With OFR2, we obtain for CoFeGe₄ [Cmmm] a density of states within about 0.4 eV of the Fermi level of 0.332 states/eV per atom, a spin polarisation near the Fermi level of 37.45 % and a largest spin moment on one atom of 0.664 μB.
Calculations on V₂ZrS₂Se₄ [C2] with rVV10+SOC yield a magnetic moment of 0.24 μB per atom.
With MS-PBEl, we obtain for SrMn2As2 [I4/mmm] (at 0.5 GPa) a computed smallest direct gap of 0.707 eV.
With r2SCAN+rVV10, we obtain for MoPd3 [R-3m] a density of states within about 0.2 eV of the Fermi level of 0.951 states/eV per atom and a mean Fermi velocity of 4.186 10⁵ m/s.
With DFT-PBEsol, we obtain for InPd [R3̄m] a phonon-limited resistivity at 300 K of 8.7 μΩ cm.
Calculations on RbAgSe [P4/nmm] with DFT-r2SCAN (remark: without LO-TO splitting) yield a highest zone-center phonon of 133 cm⁻¹.
Calculations on BaGeTeO₆ [P6̄c2] with vdW-DF2 yield a volume of 15.8 Å³ per atom.
Calculations on BN [Fmm2] (biaxial ε∥ = +2%, (010) plane) with rev-vdW-DF2 (remark: without LO-TO splitting) yield a highest zone-center phonon of 1235 cm⁻¹. Experiment gives unstrained BN (hexagonal, AA' stacking, P63/mmc) a highest zone-centre phonon of 1366 cm⁻¹ (Raman spectroscopy).
With DFT-PBEsol, we obtain for WVP₂ [P3̄m1] an elastic Debye temperature of 575.9 K.
With DFT-HSE06, we obtain for Ga₅AgZr [P4/mmm] (remark: doubtful: it includes the strain energy of another functional's geometry) a formation energy of -0.16 eV per atom.
With PET-OMat-S (machine-learned potential), we obtain for Mo₂WVSi₈ [Pmmm] a bulk modulus of 198 GPa.
With SevenNet-0 (machine-learned potential), we obtain for Pb6SnSe7 [I4/mmm] a formation energy of -0.55 eV per atom.
Calculations on Al₂Ga₃InN₆ [C222] with DFT-PBEsol (remark: without LO-TO splitting) yield a highest zone-center phonon of 709 cm⁻¹.
With mBEEF, we obtain for Zr₂CS MAX phase a density of states within about 0.2 eV of the Fermi level of 0.215 states/eV per atom.
With DSH, we obtain for zinc-blende MgTe (biaxial ε∥ = -0.8%, (001) plane) a computed smallest direct gap of 3.741 eV. Measurements on unstrained MgTe (F-43m) find a band gap of 3.5 eV (quoted in the Experimental column of Table 1).
With DD-r2SCANH, we obtain for Bi₂O₂Se [I4/mmm] a computed band gap of 1.24 eV.